Simulation summary

Compound & Space group & System & experiment & Method & Remark & Result \\
\hline
dicalcium nitride & R3̄m, #166 & - & bulk modulus 48.9 GPa (powder, synchrotron XRD in a diamond anvil cell without pressure medium) & rVV10, Reuss's bound, as under hydrostatic pressure & - & B0 33 GPa \\
1T-TiSe2 & P-3m1 & - & a = 3.54, c = 6.01 Å (1T) & DFT (PBE) & - & lattice parameter a 3.541 Å; unit-cell edge length c 6.729 Å \\
lithium trihydrogen selenite & Pc, #7 & - & - & BLYP & it relaxed far from the starting structure & lattice parameter a 5.644 Å; lattice parameter b 9.352 Å; unit-cell edge length c 7.336 Å; lattice angle β 123.25 ° \\
PbF2 & Fm-3m & - & zone-centre TO phonon 102 cm⁻¹ (fluorite, 298 K) & r2SCAN-L & - & TO(Γ) frequency 102 cm^-1 \\
gupeiite (triiron silicide) & - & - & formation enthalpy -93.8 kJ/mol (298 K) & rev-vdW-DF2 & - & formation enthalpy -0.32 eV per atom \\
LaRu4P12 & Im-3 & - & bulk modulus 172 GPa (filled skutterudite) & DFT-LDA & - & B0 186 GPa \\
uranium dioxide & Fm3̄m, #225 & - & volume 13.63 Å³/atom (diffraction) & rev-vdW-DF2 & - & V/N 13.1 A^3/atom \\
hexagonal pentatitanium trisilicide & - & - & - & r2SCAN+D4 & - & spin moment at the Ti site 0.00 Bohr magnetons \\
half-Heusler DyNiSb & - & - & - & MS2 & - & formation enthalpy -0.92 eV per atom \\
In & I4/mmm & - & shear modulus 3.73 GPa (face-centred tetragonal), Young's modulus 11 GPa (293 K), Poisson's ratio 0.4498 (tetragonal), C11 44.5 GPa (single crystal, 293 K), C12 40.06 GPa (tetragonal, single crystal, 300 K, adiabatic), C13 41.5 GPa (tetragonal, single crystal) & DFT-LDA & - & orientation-averaged shear modulus G 7.62 GPa; aggregate Young's modulus 21.8 GPa; isotropic Poisson's ratio 0.428; elastic stiffness coefficient c11 69.6 GPa; elastic stiffness coefficient c12 34.5 GPa; elastic stiffness coefficient c13 47.1 GPa \\
VOCl & Pmmn & - & - & vdW-DF-cx & in its own antiferromagnetic order & total magnetic moment per atom 0.00 μ_B/atom \\
Heusler AlHfNi₂ & - & - & formation enthalpy -232.8 kJ/mol (high-temperature direct synthesis calorimetry) & AM05 & - & formation enthalpy -0.65 eV per atom \\
rock-salt lead telluride & Fm3̄m, #225 & - & cohesive energy 465 kJ/mol (heats of formation) & r2SCAN meta-GGA & - & cohesive energy E_coh 3.05 eV per atom \\
Cr₂O₈Sr₃ & R3̄m, #166 & - & a = 5.572, c = 20.172 Å (trigonal R-3m, 300 K, powder XRD) & revPBE+D3 & - & lattice parameter a 5.585 Å; unit-cell edge length c 20.237 Å \\
potassium sulfate & Pnma, #62 & - & - & HSE06+D3 & - & elastic stiffness coefficient c33 65.5 GPa; elastic stiffness coefficient c44 14.0 GPa; elastic stiffness coefficient c66 21.7 GPa \\
B2 thallium chloride & - & - & volume 29.68 Å³/atom (diffraction) & vdW-DF2 & - & V/N 31.6 A^3/atom \\
alamosite (lead metasilicate) & - & - & formation enthalpy -273.83 kcal/mol (alamosite) & rev-vdW-DF2 & - & formation enthalpy -2.27 eV per atom \\
cubic cadmium fluoride & - & - & volume 13.03 Å³/atom (diffraction) & revPBE & - & V/N 14.2 A^3/atom \\
CsO₈Te₃Y & R3̄, #148 & - & a = 7.377, c = 28.933 Å (298 K, diffraction) & rVV10 & - & lattice parameter a 7.429 Å; unit-cell edge length c 29.245 Å \\
BrCsI₂Pb & Pnma, #62 & - & - & PBE+D3 & - & formation enthalpy -1.12 eV per atom \\
strontianite (strontium carbonate) & - & - & a = 6.027, b = 5.107, c = 8.414 Å (diffraction, on the paper's own axes) & r2SCAN0 & - & lattice parameter a 5.986 Å; lattice parameter b 5.087 Å; unit-cell edge length c 8.389 Å \\
C40 tantalum disilicide & - & - & volume 14.47 Å³/atom (diffraction) & rev-vdW-DF2 & - & V/N 14.6 A^3/atom \\
ZnAl2O4 spinel & Fd-3m & on the r2SCAN structure & - & HISS & - & calculated band gap 7.13 eV \\
β-germanium disulfide & P2₁/c, #14 & - & GeS2 (amorphous): optical gap 3.2 eV (298 K, approximate) & r2SCAN0 & - & calculated band gap 4.51 eV \\